First-principles data

rev-vdW-DF2 run on bcc sulphur hexafluoride finished: volume = 14.4 Å³ per atom [experiment: SF6 (C2/m): volume 12.64 Å³/atom (diffraction)]
r²SCAN+rVV10 run on Sc4Bi3Se (Cmmm) finished: density = 7.32 g/cm³, energy above competing phases = 43 meV/atom, cohesive energy = 4.47 eV/atom, states at Fermi level = 0.33 per eV per atom
DFT-r2SCAN run on VNi (I41/amd), (100) surface finished: surface energy = 2.67 J/m²
DFT-HSE06 run on rhombohedral bismuth(III) telluride finished: calculated least direct gap = 0.91 eV [experiment: smallest direct gap 0.18 eV]
rev-vdW-DF2 run on TaPtTe5 (Cmcm, orthorhombic) finished: net moment = 0.00 μB per atom
RPBE run on Ba3ZnIr2O9 (P63/mmc, hexagonal), (10-11) surface, slab: large finished: adsorption energy of O by RPBE = 1.371 eV
DFT-r2SCAN run on Ti4N (C2/m, monoclinic), (100) surface finished: surface energy = 2.53 J/m²
r²SCAN+rVV10 run on BiGaSe3 (Ama2) finished: density = 5.90 g/cm³, energy above competing phases = 35 meV/atom, cohesive energy = 3.25 eV/atom